Simulation summary

compound & space group & case & method & remark & result & lab value \\
\hline
BaMgSeS & No. 25 & - & GGA-PBEsol & - & highest Γ-point phonon frequency of the simulation cell 318.1 cm⁻¹; energy relative to the composition-weighted average of BaMgS$_2$ and BaMgSe$_2$ in their Pmmn forms 15.57 meV/atom & - \\
Hf$_2$InN & No. 160 & - & LDA & - & mean density of states in a window of roughly ±0.2 eV centred on E$_F$ 0.389 states/eV per atom; ⟨v$_F$⟩ 4.440 10⁵ m/s & - \\
LiGaC & No. 216 & - & TM & - & V/N 10 Å³/atom & - \\
pyrite-type MgTe2 & Pa-3 & - & r²SCAN & - & enthalpy of formation -0.7 eV/atom & - \\
In$_2$BAlAs$_4$ & No. 160 & - & HSE & - & mean density of states in a window of roughly ±0.2 eV centred on E$_F$ 0.028 states/eV per atom & - \\
CaAl$_2$O$_4$ & No. 227 & - & r²SCAN & - & density 3.486 g cm⁻³; mean distance to the closest neighbouring atom 1.979 Å; length of lattice vector a 8.445 Å; mean bond length between the Al site and its 6 nearest neighbours 1.954 Å & CaAl2O4 (P21/c): density 2.98 g/cm³ (printed as relative density) \\
In3Al3P5As & P3m1 & - & PET-OMAD-S (machine-learned potential) & - & V/N 23 Å³/atom & - \\
Ba$_3$Lu$_2$O$_7$ & No. 139 & - & r²SCAN & - & enthalpy of formation -3.0 eV/atom & - \\
VSe$_4$ & No. 124 & keeping the NbSe$_4$ lattice & SG4 & - & mean density of states in a window of roughly ±0.2 eV centred on E$_F$ 0.335 states/eV per atom & - \\
SiC & Pnnm & at 3 GPa & PET-OMAD-S (machine-learned potential) & - & lattice thermal conductivity at 300 K, averaged over x, y and z 294.2 W/m-K; directionally averaged lattice thermal conductivity at 300 K without isotope scattering 324.7 W/m-K & SiC (phase not stated) at ambient pressure: thermal conductivity 4.9 W/(cm K) (approximate) \\
Ca$_3$Sn$_2$PbSe$_6$ & No. 12 & - & LDA & doubtful: it includes the strain energy of another functional's geometry & enthalpy of formation -1.3 eV/atom & - \\
zinc-blende BP & No. 216 & uniaxially strained by -1.2% along [001] & HSE & - & computed lowest direct band-gap energy E$_{dir}$ 4.207 eV & BP (F-43m): smallest direct gap 4.25 eV (film, photo- and electroreflectance) \\
CdIn$_4$P$_4$Se & No. 160 & - & r2SCAN+D3(BJ)-ATM & - & V/N 26 Å³/atom & - \\
Ba$_3$Sc$_2$Cu$_2$O$_5$Te$_2$ & No. 139 & - & HISS & - & electron band mass 0.34 mₑ & - \\
Sr2Sn & Fm-3m & - & GGA-PBEsol & - & hole effective mass (harmonic mean over directions) 0.443 mₑ; Voigt–Reuss–Hill shear modulus 16.26 GPa; Hill Young's modulus E$_H$ 40.60 GPa; elastic stiffness constant C$_{11}$ 54.97 GPa; elastic stiffness constant C$_{12}$ 12.85 GPa & - \\
ordered In$_{0.5}$Ga$_{0.5}$As & No. 122 & - & r²SCAN & without LO-TO splitting & highest Γ-point phonon frequency 257 cm⁻¹ & - \\
ordered Mg$_{0.25}$Cd$_{0.75}$Te & No. 215 & - & TPSS & doubtful: it includes the strain energy of another functional's geometry & energy relative to the composition-weighted average of CdTe and MgTe in their F$\bar{4}$3m forms 1.935 meV/atom & - \\
TaP & No. 109 & - & GGA-PBEsol & - & V/N 15 Å³/atom & - \\
Rh$_2$CuAl$_2$ & No. 156 & - & GGA-PBEsol & - & mean density of states in a window of roughly ±0.2 eV centred on E$_F$ 0.370 states/eV per atom; Voigt–Reuss–Hill shear modulus 48.57 GPa; Hill Young's modulus E$_H$ 132.4 GPa; elastic stiffness constant C$_{11}$ 233.1 GPa; elastic stiffness constant C$_{12}$ 136.8 GPa; elastic stiffness constant C$_{13}$ 104.2 GPa & - \\
Zn2As3Br & C2/c & - & GGA-PBEsol & - & electron band mass 0.25 mₑ & - \\
ordered Zn$_{0.75}$Cd$_{0.25}$S & No. 186 & - & r²SCAN & - & highest Γ-point phonon frequency of the simulation cell 332.4 cm⁻¹; energy relative to the composition-weighted average of CdS and ZnS in their P63mc forms 10.94 meV/atom & - \\
Ta$_3$MoW$_4$ & No. 65 & - & HSE & - & computed bandgap energy 0.0 eV & - \\
WPt & No. 51 & - & PET-OMAD-S (machine-learned potential) & - & enthalpy of formation -0.3 eV/atom & - \\
CsYS2 & R-3m & - & LDA & - & enthalpy of formation -2.0 eV/atom & - \\
HgZnSeS & No. 9 & uniaxially strained by +1.2% along [010] & Stillinger-Weber (force field) & - & E(ε) − E(0) 0.842 meV/atom; σ$_{uniaxial}$ (tensile > 0) 0.897 GPa & - \\
MgHfZnGa & No. 47 & +1.5% biaxial strain parallel to (010) & MACE-MPA-0 (machine-learned potential) & - & minimum optical phonon frequency ω$_{min}$ at the Γ point (imaginary modes negative) 103.5 cm⁻¹ & - \\
Li$_2$PbGeSe$_3$S & No. 8 & - & PET-OMat-S (machine-learned potential) & - & Voigt–Reuss–Hill shear modulus 16.51 GPa; Hill Young's modulus E$_H$ 40.27 GPa; highest Γ-point phonon frequency of the simulation cell 348.3 cm⁻¹; energy relative to the composition-weighted average of Li$_2$PbGeSe$_4$ and Li$_2$PbGeS$_4$ in their I$\bar{4}$2m forms -0.947 meV/atom; polycrystalline Poisson's ratio ν (Hill average) 0.219; longitudinal sound speed in the polycrystalline material 3.084 km s⁻¹ & - \\
BiAs$_2$PS$_6$ & No. 6 & - & r2SCAN+D3(BJ) & doubtful: the cell and its end members may not have kept one structure & energy relative to the composition-weighted average of BiAs$_3$S$_6$ and BiP$_3$S$_6$ in their P21/m forms -0.215 meV/atom & - \\
TaFeCoSi & F-43m & - & r²SCAN & - & enthalpy of formation -0.4 eV/atom & - \\
Na2SrPbI6 & R3 & - & r²SCAN & - & density 4.351 g cm⁻³; mean distance to the closest neighbouring atom 3.195 Å; length of lattice vector a 8.108 Å; c-axis lattice parameter 22.16 Å; mean bond length between the I site and its 4 nearest neighbours 3.252 Å & - \\
ordered Mg$_{0.5}$Zn$_{0.5}$O & No. 160 & P = 10 GPa & GGA-PBEsol & - & V/N 11 Å³/atom & - \\
Heusler TiCo$_2$Al & - & - & r2SCAN+SOC & - & magnetic moment per atom 0.2 μB/atom & saturation moment per atom 0.177 μB (L2_1) \\